First-principles data

Au [#225], -0.75% strain applied along the [111] axis by MS0 → volume 16.8 Å³/atom [experiment: unstrained Au (Fm-3m): volume = 16.96 Å³/atom (diffraction)]
HfS2 [#166], +1% strain applied along the [0001] axis by LDA → calculated band gap 0.62 eV [experiment: unstrained HfS2 (C6): band gap = 1.96 eV (indirect)]
Cs4Au2PAs [Amm2] by PBEsol → formation energy -0.48 eV/atom
pyrite-type PtBi2 [#205] by PET-MAD-S 1.6 (machine-learned potential) → volume 25.8 Å³/atom [experiment: volume = 25.08 Å³/atom (diffraction)]
akimotoite (MgSiO3), +2.25% shear deformation between [11-20] and [0001] by rigid-ion Morse (force field) → energy relative to the unstrained cell 0.956 meV/atom, shear stress 1.476 GPa
Ba2SiAl [R3m], on the lattice of Ba2GaAl by PBEsol → resistivity times mean free path, ρλ (in the basal plane) 14.14 10⁻¹⁶ Ω m², resistivity times mean free path, ρλ (along c) 40.06 10⁻¹⁶ Ω m²
Ca2PdPt3 [R-3m] by PET-OMat-S (machine-learned potential) → shear modulus (Hill average) 48.81 GPa, Young's modulus (Hill average) 128.6 GPa, highest zone-centre vibration of the computed cell 226.5 cm⁻¹, Poisson's ratio (Hill average) 0.317, longitudinal speed of sound in a polycrystal 4.040 km/s, transverse speed of sound in a polycrystal 2.090 km/s
La2PdCuGe2 [#187] by optPBE-vdW → density of states within about 0.2 eV of the Fermi level 0.647 states/eV per atom
SnZr2Se3S3 [P1] by MACE-MPA-0+D3(BJ) (machine-learned potential) → shear modulus (Hill average) 18.56 GPa, Young's modulus (Hill average) 47.11 GPa, Poisson's ratio (Hill average) 0.269
Zr2Ni2Sn [#65] by HISS (remark: without LO-TO splitting) → highest zone-center phonon 256 cm-1
CeCuOS [#129] by WC → density of states within about 0.2 eV of the Fermi level 1.451 states/eV per atom, spin polarisation near the Fermi level 95.05 %, largest spin moment on one atom 0.833 μB
ZrSc2Pt3Pd3In3 [Imm2] by LAK (remark: doubtful: it includes the strain energy of another functional's geometry) → formation energy -0.88 eV/atom
Ru2CuNi [#25], keeping the Ru2PtNi lattice by PBEsol → electron-phonon coupling constant λ 0.356, electrons' mean free path at 300 K 4.996 nm
HfPtS2Se2 [#8] by rev-vdW-DF2 (remark: doubtful: the cells may differ in a second way, such as a distortion that only some of them made, so their differences needn't come from the stated change) → lowest optical phonon at the zone centre (negative if imaginary) 63.01 cm⁻¹, mean lattice thermal conductivity at 300 K 7.547 W/(m K), mean lattice thermal conductivity at 300 K with a single isotope of each element 7.659 W/(m K)
Ruddlesden-Popper Sr2TiO4 by PBEsol → lowest optical phonon at the zone centre (negative if imaginary) 113.7 cm⁻¹, mean lattice thermal conductivity at 300 K 5.540 W/(m K), lattice thermal conductivity across the c axis at 300 K 5.968 W/(m K), lattice thermal conductivity along the c axis at 300 K 4.682 W/(m K), mean lattice thermal conductivity at 300 K with a single isotope of each element 5.559 W/(m K) [experiment: Sr2TiO4 (I4/mmm): thermal conductivity = 2.9 W/(m K) (film, 200 nm, along c, 295 K, time-domain thermoreflectance)]
Y3TeS2 [#164] by r2SCAN+SOC → calculated band gap 0.00 eV
AuMn2Zn [#119] by PBEsol (remark: not the ground state) → magnetic moment 1.75 μB/atom
InGa2N2As [#8] by PBEsol → volume 15.8 Å³/atom
AgCuSn [#139] by PBEsol → volume 17.8 Å³/atom
LaFe2SiP [#107] by HISS → lowest optical phonon at the zone centre (negative if imaginary) 151.5 cm⁻¹
ZnSiN2 [#166] by mBJ → electron effective mass 0.47 m_e
Ti4N [#221] by r²SCAN → volume 14.4 Å³/atom
Al2B2AsBi3 [#5] by HSE06 → calculated smallest direct gap 0.516 eV, hole mass (harmonic mean over directions) 0.078 m_e
BaCuAl3 [#107] by r²SCAN → resistivity from phonons at 300 K (in the basal plane) 20.26 μΩ cm, resistivity from phonons at 300 K (along c) 31.60 μΩ cm, electron-phonon coupling constant λ 0.495, electrons' mean free path at 300 K 6.569 nm
AgCu2PTe4 [#121] by PET-MAD-S 1.6 (machine-learned potential) → lowest optical phonon at the zone centre (negative if imaginary) 35.98 cm⁻¹, mean lattice thermal conductivity at 300 K 3.015 W/(m K), lattice thermal conductivity across the c axis at 300 K 3.116 W/(m K), lattice thermal conductivity along the c axis at 300 K 2.814 W/(m K), mean lattice thermal conductivity at 300 K with a single isotope of each element 3.041 W/(m K)
BeHg2Zn2Se5 [I-4m2], -1.2% uniaxial strain along [100] by HSE06 → volume 24.0 Å³/atom
YAgNi [#74] by HSE06 (remark: doubtful: it relaxed to a cell whose proportions differ from the given one's by over 8%) → volume 18.6 Å³/atom
IrPSe [#31] by r²SCAN (remark: without LO-TO splitting) → highest zone-center phonon 460 cm-1
CuIn2 [#225] by PET-OMAD-S (machine-learned potential) (remark: without LO-TO splitting) → highest zone-center phonon 154 cm-1
SrPbCu2O2Se2 [#156] by r2SCAN+rVV10 (remark: without LO-TO splitting) → highest zone-center phonon 499 cm-1
MnPd2In [Fm-3m], +1.5% biaxial strain in the (001) plane by r2SCAN+SOC → density of states within about 0.2 eV of the Fermi level 0.428 states/eV per atom, largest spin moment on one atom 4.187 μB, largest orbital moment on one atom, in size 0.007 μB [experiment: unstrained MnPd2In (cubic, Fm-3m): ordered moment = 4.3 μB (for Mn, 4.2 K)]
Zn3Te2Cl2 [I213] by r²SCAN → lowest optical phonon at the zone centre (negative if imaginary) 16.03 cm⁻¹, mean electronic relative permittivity 5.534, long-wavelength refractive index (mean over directions) 2.353, birefringence (extraordinary less ordinary index) 0.000